DFT results

formula; space group; system; expt.; method; computed smallest direct gap [eV]
K3GaO3; C2/m, #12; -; -; PBEsol; 2.759
rock salt lead monotelluride; -; -1% strain applied along the [001] axis; unstrained PbTe (rocksalt, Fm-3m): smallest direct gap 0.32 eV (300 K); PBE; 0.810
β-SrBr2; Fm-3m; -; -; HSE06@PBE; 5.634
matlockite-type BaFCl; P4/nmm, #129; biaxially strained by +2.4% in the (001) plane, cell otherwise fixed; -; PBE; 5.520
Sc2Ge2Te5; P-3m1, #164; -; -; GW (G0W0 from PBE); 1.129
K2TaNbO6; Fm-3m; -; -; PBE; 1.664
double perovskite Ba2CaMoO6; -; -; -; HSE06@PBE; 3.928
ordered GaTe0.5Se0.5; P-6m2, #187; -3% strain applied along the [1-100] axis; GaTe0.5Se0.5 (alloy, monoclinic, C2/m): band gap 1.8 eV (nanostructure, photoluminescence); revPBE+D3(BJ); 0.390
ordered In0.75Ga0.25Se0.5S0.5; P3m1, #156; at a pressure of 6 GPa; -; HSE06@PBE; 1.585
ordered CdS0.6Se0.4; Cm, #8; under biaxial strain of -3% in the (001) plane; -; r2SCAN; 1.141
ordered Cd0.75Hg0.25Te; Cm, #8; under biaxial strain of -1.5% in the (010) plane; Cd0.75Hg0.25Te (alloy, F-43m): optical gap 1.15 eV (film, electrodeposited as x = 0.72, annealed at 300 C with Hg loss, optical absorption); HSE06@PBE; 1.030
ordered YSc0.5Ga0.5N2; R-3m, #166; in the Y2ScInN4 lattice; -; vdW-DF-cx; 1.474
zirconium(IV) molybdate; -; 2D form; -; GLLB-SC; 5.798
4H-ZnSe; P63mc; -; ZnSe (zincblende, F-43m): band gap 2.82 eV (direct); WC; 1.012
ordered ZnS0.5Se0.5; P3m1, #156; under biaxial strain of +2.25% in the (0001) plane; -; HSE06@PBE; 2.504
Al4Sb3As; P-43m; -; -; HSE06@PBE; 1.458